DFT results

Cs2MgI2Br2 (I4/mmm); HISS; computed bandgap energy: 4.66 eV
BiLaNa₂S₃Te (Pm); r2SCAN; computed bandgap energy: 2.15 eV
Cd₂HfO₄ (C2/m), (001) biaxial strain, ε = +2.25%; HSE06; computed bandgap energy: 3.14 eV
CdPbSSe (P-6m2), at the lattice parameters of MgPbSSe; r2SCAN+rVV10; computed bandgap energy: 0.73 eV
GaIr₂LaTi (I-4m2); r2SCAN; computed bandgap energy: 0.00 eV
BrHILa (R3m); DD-PBE0; computed bandgap energy: 4.98 eV
HfZrMoCu (F-43m); AM05; computed bandgap energy: 0.00 eV
Li₃O₄Rh (Cmmm), (010) biaxial strain, ε = -1%; HSE06; computed bandgap energy: 2.10 eV
ZrTi2TaGe2 (P4mm); HISS; computed bandgap energy: 0.00 eV
MnPt8 (I4/mmm); PBEsol+DMFT; computed bandgap energy: 0.00 eV
PdSn2 (Fm-3m), -3% uniaxial strain along [001]; PBEsol; computed bandgap energy: 0.00 eV; vs experiment: unstrained PdSn2 (phase not stated): band gap = 0 eV (a metal, no gap)
Ag3SbO4 (P-43n); r2SCAN; computed bandgap energy: 0.00 eV
Ga₃InPSb₃ (Pmm2); r2SCANh; computed bandgap energy: 0.63 eV
K₂O₈PbSe₂ (R-3m), (11-20) biaxial strain, ε = -2.4%; GLLB-SC; computed bandgap energy: 6.05 eV
PbHgS2 (P-3m1); sX-LDA; computed bandgap energy: 0.30 eV
Al₂SSe (P3m1), at the lattice parameters of Ga₂SeS; HSE06+D3; computed bandgap energy: 2.03 eV
CuScS2 (I-42d), +2.25% shear strain between [001] and [110]; HSE06; computed bandgap energy: 2.18 eV; vs experiment: unstrained CuScS2 (P3m1): band gap = 1.8 eV (optical absorption)
wurtzite OZn; r2SCAN+rVV10; computed bandgap energy: 1.19 eV; vs experiment: band gap = 3.35 eV (wurtzite, 300 K, direct)
Cd₃F₈Mg (Immm); HSE06; computed bandgap energy: 5.56 eV
Ba₃MgO₄ (R-3c); LDA; computed bandgap energy: 1.92 eV
rhombohedral GeTe; TPSSh; computed bandgap energy: 0.85 eV; vs experiment: optical gap = 0.8 eV (crystalline, approximate absorption edge, probably Burstein-shifted above the true gap)
α-Cl₃Mo; BEEF-vdW; computed bandgap energy: 1.53 eV
Al₂GaLa₃Y₃Zn₃ (Imm2); HSE06; computed bandgap energy: 0.00 eV
Ba2CaZnO4 (Cmmm); LDA; computed bandgap energy: 0.92 eV
Sr5CaMg2Ag4 (I4/mmm); HISS; computed bandgap energy: 0.00 eV
ReS₃SeTa (P3m1); HSE06+D3(BJ); computed bandgap energy: 0.00 eV
NaLuPoTe (R-3m); DSH; computed bandgap energy: 1.87 eV
CuLi₂ (I4/mmm); HSE06; computed bandgap energy: 0.00 eV
AgAuZn₂ (Fm-3m); PBEsol; computed bandgap energy: 0.00 eV
Ti (Im-3m); HSE06; computed bandgap energy: 0.00 eV; vs experiment: band gap = 0 eV (β (bcc), metallic, no gap)
As₄BeGe₂Mg (I-4), at the lattice parameters of MgBeSi₂As₄; HSE06; computed bandgap energy: 1.36 eV
Al₃BGaP₅ (R3m), ε_biax = +2% in the (0001) plane, all other strains zero; HSE06; computed bandgap energy: 1.53 eV